Simulation summary

- Se5Sn4 (space group I4/m): PBEsol volume 26.6 Å^3/atom
- C14H14NiO16 (space group P-1): vdW-DF ΔEf -0.80 eV/atom
- epsilon-bismuth oxide, -1% axial strain in the [100] direction: PBEsol calculated smallest valence-to-conduction band gap at the same k-point 2.215 eV; vs lab value: unstrained Bi2O3 (β, tetragonal, P-421c): band gap 2.58 eV
- Mo2Re2SSe7 (space group Cm), +1.6% axial strain in the [001] direction: r²SCAN+D3(BJ) DOS within ~0.4 eV of EF 0.176 states/eV per atom, elastic strain energy 2.206 meV per atom, σ_uniaxial (tensile > 0) 2.215 GPa
- Ag5Pd3 (space group Amm2): PET-OMat-S (machine-learned potential) Hill shear modulus 36.64 GPa, Young's modulus (Voigt–Reuss–Hill average) 99.06 GPa, polycrystalline Poisson's ratio ν (Hill average) 0.352, polycrystalline longitudinal sound velocity 3.880 km s⁻¹, speed of sound (shear waves, polycrystal) 1.856 km s⁻¹, elastic Debye temperature θD 242.9 K
- Y6ScAlN8 (space group P2/m): PBEsol strong-absorption onset (α = 10 μm⁻¹) 1.164 eV, optical reflectivity at a wavelength of 589 nm 28.86 %, refractive index n (λ = 589 nm) 3.001, optical constant k at λ = 589 nm 0.931, refractive index n (λ = 193 nm) 2.573, optical constant k at λ = 193 nm 1.453
- MnCo2Ge (space group Fm-3m), +1.6% biaxial strain in the (001) plane, other dimensions held: HSE06 net magnetization 1.44 Bohr magnetons per atom; vs lab value: unstrained MnCo2Ge (Fm-3m): saturation moment per atom 1.25 μB (polycrystal, 4.2 K, magnetisation at 70 kOe)
- Ga4Pd2Sc (space group R-3m): PBEsol DOS within ~0.2 eV of EF 0.332 states/eV per atom, Hill shear modulus 34.72 GPa, Young's modulus (Voigt–Reuss–Hill average) 94.66 GPa, elastic modulus C11 182.0 GPa, elastic modulus C12 99.66 GPa, elastic modulus C13 76.29 GPa
- A15 AlMo3, -1% axial strain in the [111] direction: r²SCAN volume 15.1 Å^3/atom
- ZrNi5 (space group C2/m): PBEsol DOS within ~0.2 eV of EF 1.026 states/eV per atom
- PtRh5 (space group Cmmm): BEEF-vdW DOS within ~0.2 eV of EF 1.605 states/eV per atom
- BaSrY2O5 (space group P-1), +0.75% biaxial strain in the (001) plane: r²SCAN volume 16.8 Å^3/atom
- AlIrMnNb (space group F-43m): r²SCAN a-axis lattice constant 6.087 Å, density ρ 10.81 g/cm^3, ⟨dNN⟩ 2.636 Å
- Bi2Cs2SSc2 (space group I4/mmm): r²SCAN ΔEf -1.16 eV/atom
- GePtSi (space group Imma): LDA calculated band gap 0.00 eV
- Bi2HgSn (space group I-42d): PET-OMAD-S (machine-learned potential) (remark: without LO-TO splitting) highest optical phonon frequency at Γ 141 1/cm
- GaMnRh2 (space group P4/mmm): WC net magnetization 1.02 Bohr magnetons per atom
- indium (space group I4/mmm), +3% strain along [001], no Poisson relaxation: HSE12 calculated band gap 0.00 eV; vs lab value: unstrained In (I4/mmm): band gap 0 eV (a metal, no gap)
- ZrNbSiGe (space group Pmmm): r²SCAN volume 17.5 Å^3/atom
- strontium trisulfide (space group Aea2), biaxially strained by -2.4% in the (001) plane: HSE06 calculated smallest valence-to-conduction band gap at the same k-point 2.253 eV, hole effective mass (harmonic mean over directions) 0.781 m_e, elastic strain energy 4.380 meV per atom, ⟨σ∥⟩ (tension positive) -1.048 GPa
- HgPb2SeTe3Zn (space group Pmm2): PET-OMat-S (machine-learned potential) lowest optical phonon frequency at Γ (imaginary shown as negative) 17.68 1/cm
- O9PbTa7 (space group P4/mmm): HSE06 lowest optical phonon frequency at Γ (imaginary shown as negative) -78.80 1/cm
- Co5W (space group Cmmm): PBEsol+SOC DOS within ~0.2 eV of EF 1.231 states/eV per atom, highest spin magnetic moment among all atomic sites 1.230 μ_B, largest magnitude of the atomic orbital moment μL 0.069 μ_B
- Co2Ni2Pt3 (space group R3m): r²SCAN DOS within ~0.2 eV of EF 0.915 states/eV per atom, spin polarisation in the vicinity of the Fermi level -64.27 %, highest spin magnetic moment among all atomic sites 2.030 μ_B